| Crystal | Symmetry | Case | Theory | Remark | Result | experimental value |
|---|---|---|---|---|---|---|
| HgSe | R3m | - | r²SCAN | without LO-TO splitting | top optical phonon 171 cm-1 | HgSe (F-43m): highest zone-centre phonon = 132 cm⁻¹ (far-infrared reflectivity) |
| InGaPSb | P3m1 | - | HSE06 | - | calculated smallest direct gap 0.563 eV | - |
| ZnMoO4 | I4_1/a | P = 12 GPa | B1WC | - | calculated smallest direct gap 2.881 eV | ZnMoO4 (wolframite, P2/c) at ambient pressure: band gap = 3.22 eV |
| chalcopyrite ZnSnN2 | - | biaxial ε_∥ = +1%, (001) plane | AM05 | doubtful: the gap is so narrow that the bands may be crossed or inverted | calculated smallest direct gap 0.055 eV | - |
| Rb2In2SiGe3O12 | P1 | at the lattice parameters of K2In2SiGe3O12 | PBEsol | - | static permittivity 8.3 | - |
| In2GeS | R-3m | - | PET-MAD-S 1.6 (machine-learned potential) | - | lowest optical phonon at the zone centre (negative if imaginary) 62.21 cm⁻¹ | - |
| MgCdMo2N4 | P-3m1 | - | r²SCAN | - | volume 10.6 Å³/atom | - |
| Mn6InGaC2 | Fm-3m | +1% uniaxial strain along [001] | PET-OMat-S (machine-learned potential) | - | volume 11.6 Å³/atom | - |